Calculated properties

Formula, Space group, observed, Theory, Result
InCdCl₃, Pnma, -, HSE06, computed minimum vertical gap between the valence and conduction bands 3.08 eV; computed band gap with SOC 2.90 eV
SnGe3, I-42d, -, HSE06, computed minimum vertical gap between the valence and conduction bands 0.22 eV; crystal density 5.44 g/cm3
Sn₈InLi₆Br₂₄, C2, -, HSEsol, computed minimum vertical gap between the valence and conduction bands 2.38 eV; computed band gap with SOC 2.35 eV; crystal density 4.07 g/cm3; signed distance to the hull of all other phases (positive above) 50 meV per atom
MoSc₂O₆, P4₂/mnm, -, HSE06, computed minimum vertical gap between the valence and conduction bands 3.16 eV; computed band gap with SOC 3.14 eV; crystal density 4.49 g/cm3; signed distance to the hull of all other phases (positive above) 98 meV per atom
CdNa₃SbO₅, P-1, -, HSE06, computed minimum vertical gap between the valence and conduction bands 3.60 eV
NH₄Cd₂ClF₄, Pnma, -, HSE06, computed minimum vertical gap between the valence and conduction bands 4.59 eV; computed band gap with SOC 4.55 eV
Ru₄HfBa₆CsO₁₈, P3m1, -, HSE06, computed minimum vertical gap between the valence and conduction bands 1.47 eV
HfIn₂I₆, P2₁/c, -, r2SCAN+rVV10, computed minimum vertical gap between the valence and conduction bands 1.82 eV
Nb₃CuPb₂O₁₀, I4₁/amd, -, r²SCAN, computed minimum vertical gap between the valence and conduction bands 0.73 eV
Co₃Pa₃Sb₄, I-43d, -, HSE06, computed minimum vertical gap between the valence and conduction bands 1.18 eV; computed band gap with SOC 0.98 eV
Ba5Sb2O2, P4/mmm, -, HSE06, computed minimum vertical gap between the valence and conduction bands 0.88 eV
BeMgF₄, Cmcm, -, GGA-PBEsol, computed minimum vertical gap between the valence and conduction bands 7.11 eV
CuYI₄, P4/nbm, -, r2SCAN+D4, computed minimum vertical gap between the valence and conduction bands 2.18 eV
HfBaN₂, P4/nmm, "smallest direct gap = 2.18 eV (298 K, diffuse reflectance), band gap = 2.17 eV (polycrystal, optical absorption edge)", HSE06, computed minimum vertical gap between the valence and conduction bands 2.27 eV; computed band gap with SOC 2.16 eV
GaBe₂CuTe₄, I-4, -, HSE06+D3, computed minimum vertical gap between the valence and conduction bands 1.90 eV; computed band gap with SOC 1.31 eV; crystal density 5.83 g/cm3; signed distance to the hull of all other phases (positive above) 11 meV per atom
CuCsCl₂, I4/mcm, -, HSE06, computed minimum vertical gap between the valence and conduction bands 4.64 eV; computed band gap with SOC 4.33 eV
ZrW2N4, Pbcn, -, HSE06, computed minimum vertical gap between the valence and conduction bands 1.57 eV; computed band gap with SOC 1.23 eV
ordered In₀.₂₅Ga₀.₇₅Sb₀.₅As₀.₅, C2, -, HSE06, computed minimum vertical gap between the valence and conduction bands 0.77 eV; computed band gap with SOC 0.61 eV
Cd₂Ca₃O₅, R-3m, -, HSE06, computed minimum vertical gap between the valence and conduction bands 3.71 eV; computed band gap with SOC 3.70 eV
Au₂BaO₄, I4₁/a, -, HSE06, computed minimum vertical gap between the valence and conduction bands 3.19 eV; computed band gap with SOC 3.09 eV; crystal density 9.23 g/cm3; signed distance to the hull of all other phases (positive above) -183 meV per atom
wulfenite (PbMoO4), I41/a, -, HSE06, computed minimum vertical gap between the valence and conduction bands 3.89 eV; computed band gap with SOC 3.59 eV
magnesium zirconate (MgZrO₃), R3c, -, HSE06, computed minimum vertical gap between the valence and conduction bands 6.53 eV; crystal density 4.74 g/cm3; signed distance to the hull of all other phases (positive above) 42 meV per atom
Tl₂GeO₃, Pnma, -, HSE06, computed minimum vertical gap between the valence and conduction bands 3.45 eV
Ba3GaTe4Cl, I4/mcm, -, HSE06, computed minimum vertical gap between the valence and conduction bands 2.15 eV
indium monoselenide (InSe), R3m, "smallest direct gap = 1.35 eV (rhombohedral), band gap = 1.25 eV (γ, single crystal, 298 K, PL peak energy, exfoliated multilayer flake about 20 nm thick, photoluminescence), density = 5.53 g/cm³ (rhombohedral)", HSE06+D3, computed minimum vertical gap between the valence and conduction bands 1.13 eV; computed band gap with SOC 1.10 eV; crystal density 5.72 g/cm3; signed distance to the hull of all other phases (positive above) 7 meV per atom
BiRu₃Sb₅, P2₁, -, HSE06, computed minimum vertical gap between the valence and conduction bands 0.71 eV
Mg2TiO3, P-6m2, -, r2SCANh, computed minimum vertical gap between the valence and conduction bands 2.25 eV; crystal density 4.31 g/cm3; signed distance to the hull of all other phases (positive above) 86 meV per atom
Ba3InAs3, Pnma, -, HSE06, computed minimum vertical gap between the valence and conduction bands 1.07 eV
Ti₃O₁₁As₂, C2/c, -, HSE06, computed minimum vertical gap between the valence and conduction bands 4.89 eV; computed band gap with SOC 4.88 eV; crystal density 2.78 g/cm3; signed distance to the hull of all other phases (positive above) 28 meV per atom
Y2Mo3N6, P63/mcm, -, r2SCANh, computed minimum vertical gap between the valence and conduction bands 0.64 eV; computed band gap with SOC 0.63 eV; crystal density 7.09 g/cm3; signed distance to the hull of all other phases (positive above) -68 meV per atom
SnNa₂Cs₃P₃, Cmce, -, HSE06, computed minimum vertical gap between the valence and conduction bands 1.95 eV; computed band gap with SOC 1.94 eV
Ir₈Ta₅Ti₃Li₃Si₈, Pmm2, -, r²SCAN, computed minimum vertical gap between the valence and conduction bands 1.15 eV